Computed values

Ni4InSn2Sb in Pmm2
functional: PET-OMat-S (machine-learned potential)
bulk elastic modulus: 105 GPa

Ag2CdSnSTe3 in Cc
functional: HSE06
theoretical smallest direct gap: 0.624 eV

rhombohedral O6 Sc1 Ti1 Y2 in R-3
functional: LDA
highest spin moment of any atom: 0.600 Bohr magnetons

Zn5HgO6 in C2/m
functional: MACE-MPA-0 (machine-learned potential)
frequency of the lowest Γ-point optical mode (negative values denote imaginary frequencies): -56.10 cm-1

NaCl-type barium sulphide
functional: PBEsol
lattice parameter along the a axis: 6.343 Å
volumetric mass density: 4.410 g/cc
mean nearest-neighbour distance: 3.171 Å
min. S–1NN distance: 3.171 Å
distance from S to its farthest first-shell neighbor: 3.171 Å
expt.: a = 6.39 Å (rock salt), density 4.25 g/cm³ (cubic, 298 K)

rhombohedral Al1 B4 N1 P4 in R3m, under an applied pressure of 20 GPa
functional: LDA
D(E) averaged from about 0.2 eV below to about 0.2 eV above E_F: 0.257 states/eV per atom

orthorhombic As1 Ga1 P5 Sb5 in Pmm2
functional: r2SCAN
E_form: 0.28 eV atom⁻¹

cubic Cu1 F6 Rb2 Rh1 in Fm-3m
functional: PET-MAD-S 1.6+D3(BJ) (machine-learned potential)
remark: without LO-TO splitting
highest Γ-point phonon frequency: 462 cm-1

orthorhombic B2 In2 N3 P1 in Imm2
functional: AM05
remark: doubtful: it includes the strain energy of another functional's geometry
E_form: -0.03 eV atom⁻¹

monoclinic B3 C1 Fe1 Mn3 in Pm, +0.8% (001) biaxial strain
functional: PBEsol
total magnetic moment per atom: 0.78 Bohr magnetons per atom

YAlGeO5 in Pbam, +4.5% biaxial strain in the (010) plane
functional: B1WC
theoretical smallest direct gap: 5.251 eV

rhombohedral Fe3 Ni1 in R-3m
functional: LDA
remark: doubtful: it includes the strain energy of another functional's geometry
E_form: 0.06 eV atom⁻¹

Tl2GeClBr5 in I4mm
functional: HSE06
average electron effective mass: 0.39 m_0

trigonal Al4 As1 Ga2 Sb5 in P3m1
functional: HSE06
theoretical smallest direct gap: 0.904 eV
hole effective mass (harmonic mean over directions): 0.167 m_0

Cu2GeSe3 in Cmc21
functional: PET-OMat-S (machine-learned potential)
bulk elastic modulus: 60 GPa

triclinic C6H5ClN2 in P-1
functional: optB88-vdW
remark: doubtful: it includes the strain energy of another functional's geometry
E_form: -0.08 eV atom⁻¹

TiMo5Ge2 in P-4m2, at 12 GPa
functional: HSE06
theoretical VBM–CBM gap: 0.00 eV

rhombohedral Co1 Ir1 Si4 in R-3m
functional: AM05
D(E) averaged from about 0.4 eV below to about 0.4 eV above E_F: 0.342 states/eV per atom

Sn4PtS10 in C2/m
functional: r²SCAN+rVV10
hole effective mass (harmonic mean over directions): 1.452 m_0

orthorhombic copper(II) molybdate in Cmcm, uniaxially strained by +2.4% along [100], zero transverse strain
functional: r2SCAN
theoretical VBM–CBM gap: 0.73 eV

trigonal Ba2 Co1 O2 S2 Zn1 in P3m1
functional: PBEsol+SOC
highest spin moment of any atom: 2.339 Bohr magnetons
maximum absolute site-resolved orbital moment m_orb: 0.169 Bohr magnetons

trigonal ordered W0.5Mo0.5O3 in P3m1, ordering with P3m1 symmetry, 33% of pairs unlike
functional: PBEsol
E_form: -2.08 eV atom⁻¹

monoclinic B4 Ta3 W1 in Pm
functional: PBEsol
average volume per atom: 10.9 Å^3/atom

orthorhombic N8 Ta5 V3 in Amm2
functional: r²SCAN+SOC
average volume per atom: 9.9 Å^3/atom

tetragonal Ni1 O6 Se1 Sr2 in I4/m
functional: r2SCAN
remark: not the ground state
E_form: -1.93 eV atom⁻¹

TaNbCo4Mo2 in P-4m2, on the lattice of TaNbW4Mo2
functional: PBEsol
theoretical VBM–CBM gap: 0.00 eV

Fe7Pt2Pd5 in P4/mmm
functional: PBEsol
volumetric mass density: 11.67 g/cc
mean nearest-neighbour distance: 2.652 Å
lattice parameter along the a axis: 2.680 Å
cell length c: 26.00 Å
average of the 12 shortest interatomic distances from the Pd site: 2.661 Å

Nb4VCo5 in P4/mmm
functional: r2SCAN
D(E) averaged from about 0.2 eV below to about 0.2 eV above E_F: 0.995 states/eV per atom

cubic Co2 Fe1 Pb1 in Fm-3m
functional: BEEF-vdW
average volume per atom: 14.5 Å^3/atom

tetragonal YBa2Cu3O6 in P4/mmm
functional: r2SCAN
average volume per atom: 14.7 Å^3/atom
expt.: volume 14.75 Å³/atom (diffraction)

hexagonal Ag2 Nb1 in P6/mmm
functional: optPBE-vdW
theoretical VBM–CBM gap: 0.00 eV

tetragonal Al6 Co3 Ni2 Rh1 in I4/mmm
functional: PBEsol+DMFT
maximum dynamically screened moment of a d shell in the paramagnetic state: 0.310 Bohr magnetons
maximum instantaneous local moment of a d shell: 1.350 Bohr magnetons
quasi-particle mass in units of the bare band mass: 1.422